DFT results

## MnSnCl6 (space group P312)
MACE-MPA-0 (machine-learned potential) results
remark: not the ground state
bulk modulus: 30 GPa

## Pu4BiP3 (space group Pm-3m)
PET-OMat-S (machine-learned potential) results
bulk modulus: 69 GPa

## BaLuTe2H (space group P4/mmm)
DFT (PBEsol) results
bulk modulus: 45 GPa

## SrLa2HfO6 (space group R-3)
HSE06 hybrid DFT results
bulk modulus: 100 GPa

## Nb4Mo (space group I4/m)
PET-OMat-S (machine-learned potential) results
bulk modulus: 184 GPa

## CaZn (space group Pnma)
DFT (PBEsol) results
bulk modulus: 35 GPa

## Y2ReRu2 (space group Immm)
HSE06 hybrid DFT results
bulk modulus: 154 GPa

## Hf2ZrS5Se (space group P3m1)
PET-OMAD-S+D3(BJ) (machine-learned potential) results
bulk modulus: 48 GPa

## Ba2CdP2 (space group Cmc2_1)
PET-MAD-S 1.6 (machine-learned potential) results
bulk modulus: 42 GPa

## Sn4GaS8 (space group F-43m)
DFT (PBEsol) results
bulk modulus: 47 GPa

## portlandite CaH2O2
rVV10 results
bulk modulus: 41 GPa
experiment: bulk modulus 37.8 GPa (powder, static compression)

## In6PAs5 (space group R3)
GFN1-xTB (tight binding) results
bulk modulus: 54 GPa

## Fe2AsI (space group R3m)
MACE-MPA-0 (machine-learned potential) results
bulk modulus: 37 GPa

## Mg2ZrCu (space group I4/mmm)
PET-OMat-S (machine-learned potential) results
bulk modulus: 67 GPa

## palladium monosilicide (space group P6_3/mmc), at 3 GPa
DFT (PBEsol) results
bulk modulus: 181 GPa

## KHBr2 (space group R-3m)
HISS results
bulk modulus: 10 GPa

## Ca2Au5Al2 (space group P4/mmm)
PET-OMAD-S (machine-learned potential) results
bulk modulus: 81 GPa

## PbCd3S4 (space group Pm)
PET-OMat-S+D3(BJ) (machine-learned potential) results
bulk modulus: 36 GPa

## FeGaAl (space group I4mm)
PET-OMat-S (machine-learned potential) results
bulk modulus: 128 GPa

## SmRhP (space group I4_1md)
PET-OMat-S (machine-learned potential) results
bulk modulus: 128 GPa

## Cr3Sn (space group Pm-3n)
DFT (PBEsol) results
bulk modulus: 218 GPa

## Cs2AuAs (space group Cmcm)
r2SCAN meta-GGA results
bulk modulus: 18 GPa

## Ag3Cd (space group Pm-3m), keeping the Ag3In lattice
r2SCAN meta-GGA results
bulk modulus: 84 GPa

## antiperovskite Sc3InN
PET-OMat-S (machine-learned potential) results
bulk modulus: 104 GPa